DFT results

MoGe (P2_13)
functional: r2SCAN
computed electronic band gap: 0.00 eV

ScInO2Se (P2/m), at 10 GPa
functional: MACE-MPA-0 (machine-learned potential)
average volume per atom: 15.8 Å³/atom

ordered Sn0.5Si0.5O2 (P2_1), +1.2% uniaxial strain along [100]
functional: MACE-MPA-0 (machine-learned potential)
strain energy Es: 0.356 meV/atom
σ_uniaxial (tensile > 0): 0.622 GPa

mohite (Cu2SnS3), -0.8% biaxial strain in the (100) plane
functional: PBEsol
average volume per atom: 19.4 Å³/atom
measured: unstrained Cu2SnS3 (Cc): volume = 20.06 Å³/atom (293 K, diffraction)